We ran DD-r²SCANH on FrLiHgTeSe (C222_1, #20) and found that its computed band gap is 1.89 eV. When TaP (I4_1md, #109) (biaxially strained by +1.6% in the (001) plane) is calculated with AM05, the computed band gap is 0.00 eV. Measurements on unstrained TaP (I41md) find a band gap of 0 eV (metallic, no gap). We ran HSE12 on C15 TiCo2 (Fd-3m) (+2% biaxial strain in the (110) plane) and found that its computed band gap is 0.00 eV. We ran DFT-r2SCAN on MoCo3 (Pmmn, #59) and found that its computed band gap is 0.00 eV. We ran r²SCAN+D3(BJ)-ATM on HfSc3Ta4Ga4 (I4mm, #107) ([100] axis strained uniaxially by -3%) and found that its computed band gap is 0.00 eV. We ran HLE17 on AgGaP2Se2S4 (P1, #1) and found that its computed band gap is 1.38 eV. When Sc6WO12 (R-3, #148) (shear strain of +1.8% between the [1-100] and [0001] directions) is calculated with DFT-r2SCAN, the computed band gap is 3.62 eV. When Rh2O3(II)-type In2O3 ([010] axis strained uniaxially by -1.5%) is calculated with DFT-HSE06, the computed band gap is 2.52 eV. In the lab, unstrained In2O3 (Ia-3) shows a band gap of 2.8 eV (indirect). We ran DFT-PBEsol on W2PtPd3 (Pmm2) and found that its computed band gap is 0.00 eV. We ran DFT-PBEsol on La2Co4Sb3As (Amm2, #38) and found that its computed band gap is 0.00 eV. We ran RS-DDH on AlBAs2 (P-4m2, #115) (biaxially strained by +1.5% in the (001) plane) and found that its computed band gap is 1.15 eV. We ran DFT-HSE06 on Cs3Ag2Cl2Br3 (I4/mmm, #139) ([110] axis strained uniaxially by -1%) and found that its computed band gap is 3.59 eV. When KBiSSe (R3m) is calculated with DFT-HSE06, the computed band gap is 1.93 eV. When CaCd2ZnTe4 (R3m, #160) is calculated with r²SCAN+rVV10, the computed band gap is 1.19 eV. We ran WC on KLiS (P-6m2) and found that its computed band gap is 2.64 eV. We ran rSCAN on AlBN2 (R3m) (+0.75% shear strain between [1-100] and [0001]) and found that its computed band gap is 3.51 eV. We ran HISS on Ag4SiGeSe2S4 (Cm, #8) and found that its computed band gap is 1.52 eV. We ran DFT-HSE06 on HfPdGe (F-43m, #216) (lattice fixed to that of TiPdGe) and found that its computed band gap is 0.96 eV. We ran evGW0@r²SCAN on Ag2GeS2Se (Cmc2_1, #36) and found that its computed band gap is 1.52 eV. When Li2Pb2S3 (C2/m) is calculated with GW (G₀W₀@r²SCAN), the computed band gap is 1.56 eV. When MgCd5Te6 (P3m1) is calculated with TM, the computed band gap is 1.14 eV. We ran HSE12 on Ga2Te5 (I4/m, #87) (uniaxial strain ∥ [100]: +2.25%, transverse dimensions constant) and found that its computed band gap is 1.86 eV. Measurements on Ga2Te5 (I4/m) find a smallest direct gap of 1.36 eV (film, optical absorption corrected for scattering). We ran HSEsol on LaNi3Zn2 (P6/mmm, #191) and found that its computed band gap is 0.00 eV. We ran AM05 on Zn2SnO4 (I-42m, #121) and found that its computed band gap is 1.15 eV. We ran MN12-L on WRh2Al (P4/mmm) and found that its computed band gap is 0.00 eV. We ran DFT-HSE06 on rhombohedral KNbO3 and found that its computed band gap is 3.48 eV. We ran TASK on Cs4BaSr3Bi4 (I-42m, #121) (ε_biax = +1.6% in the (001) plane, all other strains zero) and found that its computed band gap is 2.45 eV. We ran DFT-r2SCAN on WCu2Ni (I4/mmm) and found that its computed band gap is 0.00 eV. When In3GaAsSb3 (R3m, #160) (lattice fixed to that of In3GaPSb3) is calculated with DFT-HSE06, the computed band gap is 0.00 eV. We ran DFT-HSE06 on ZrRhAl2 (Cmcm) and found that its computed band gap is 0.00 eV. We ran DFT-HSE06 on SrPd7 (Fm-3m) (on the lattice of CaPd7) and found that its computed band gap is 0.00 eV. We ran DFT-HSE06 on CaMgAgLa (Imm2, #44) and found that its computed band gap is 0.00 eV.